How well do first-principles methods describe C18H16 (C2/c)?

Volume: calculated: r2SCAN+rVV10 8.49 Å³/atom | lab: 9.17 Å³/atom (296 K, diffraction)